Calculated properties

1. AgAu2N (P4/mmm), +1% biaxial strain in the (001) plane: GGA-PBEsol (remark: doubtful; without LO-TO splitting) ω_max(Γ) 481 cm-1
2. monoclinic Cl8HgRb4Zn (No. 6): SevenNet-l3i5 (machine-learned potential) (remark: without LO-TO splitting) ω_max(Γ) 271 cm-1
3. orthorhombic HfMo2ScW2 (No. 44): PET-MAD-S 1.6 (machine-learned potential) (remark: without LO-TO splitting) ω_max(Γ) 306 cm-1
4. CdSc2O4 (Fd-3m): MACE-MPA-0 (machine-learned potential) (remark: without LO-TO splitting) ω_max(Γ) 601 cm-1
5. Cl2Co, two-dimensional (2D) nanosheet, both in-plane lattice constants changed by +2.4%: GGA-PBE (remark: without LO-TO splitting) ω_max(Γ) 229 cm-1
6. MgZnSe2 (P3m1): GGA-PBE (remark: without LO-TO splitting) ω_max(Γ) 281 cm-1
7. SnSb (P6/mmm), at 1.5 GPa: r²SCAN (remark: without LO-TO splitting) ω_max(Γ) 137 cm-1
8. thortveitite-type Mg2As2O7 (C2/m): GGA-PBE (remark: without LO-TO splitting) ω_max(Γ) 932 cm-1; vs measured: highest zone-centre phonon 1006 cm⁻¹ (powder, highest infrared absorption maximum)
9. hexagonal S2W (No. 194), (0001) in-plane biaxial strain of -1.2%: PBE+D3(BJ) (remark: without LO-TO splitting) ω_max(Γ) 443 cm-1; vs measured: unstrained S2W (P63/mmc): highest zone-centre phonon 438.3 cm⁻¹ (powder, 300 K, infrared reflectance)
10. tetragonal F2I2PbSn (No. 99): PET-MAD-S 1.6 (machine-learned potential) (remark: without LO-TO splitting) ω_max(Γ) 263 cm-1
11. Ag2CuSn (P-6m2): PET-MAD-S 1.6 (machine-learned potential) (remark: without LO-TO splitting) ω_max(Γ) 190 cm-1
12. cubic FePt (No. 221), in the CoFe lattice: MACE-MPA-0 (machine-learned potential) (remark: without LO-TO splitting) ω_max(Γ) 293 cm-1
13. monoclinic GeSi3 (No. 11), at 3 GPa: GGA-PBE (remark: without LO-TO splitting) ω_max(Γ) 505 cm-1; vs measured: Si0.75Ge0.25 (diamond-type random alloy, Fd-3m): highest zone-centre phonon 502 cm⁻¹ (film, 300 K, Raman scattering)
14. orthorhombic FeOSrTe (No. 63): CHGNet 0.3.0 (machine-learned potential) (remark: doubtful: it relaxed to a cell whose proportions differ from the given one's by over 8%; without LO-TO splitting) ω_max(Γ) 442 cm-1
15. orthorhombic AsB2Ga2N3 (No. 25): rVV10 (remark: without LO-TO splitting) ω_max(Γ) 1043 cm-1
16. hexagonal PTa (No. 187), (0001) in-plane biaxial strain of +2.4%: GGA-PBE (remark: without LO-TO splitting) ω_max(Γ) 351 cm-1; vs measured: unstrained PTa (I41md): highest zone-centre phonon 411 cm⁻¹ (single crystal, Raman at room temperature)
17. rhombohedral In2SeTe (No. 160), (0001) in-plane biaxial strain of -3%: PBE+D3(BJ) (remark: without LO-TO splitting) ω_max(Γ) 219 cm-1
18. tetragonal PdTaZnZr (No. 99): MACE-MPA-0 (machine-learned potential) (remark: without LO-TO splitting) ω_max(Γ) 168 cm-1
19. hexagonal AgSi3 (No. 194): MACE-MPA-0 (machine-learned potential) (remark: without LO-TO splitting) ω_max(Γ) 200 cm-1
20. rhombohedral Bi2GeTe4 (No. 166): rVV10 (remark: without LO-TO splitting) ω_max(Γ) 140 cm-1; vs measured: highest zone-centre phonon 152 cm⁻¹ (single crystal, 300 K, Raman scattering)
21. monoclinic Cr3O8Sn (No. 12): MACE-MPA-0 (machine-learned potential) (remark: without LO-TO splitting) ω_max(Γ) 616 cm-1
22. hexagonal MnSe (No. 194): GGA-PBEsol (remark: not the ground state; without LO-TO splitting) ω_max(Γ) 199 cm-1
23. trigonal CoMgO2 (No. 156): PET-OMat-S (machine-learned potential) (remark: without LO-TO splitting) ω_max(Γ) 616 cm-1
24. epsilon-Ti2N (P42/mnm), +3% uniaxial strain along [100]: GFN1-xTB (tight binding) (remark: without LO-TO splitting) ω_max(Γ) 344 cm-1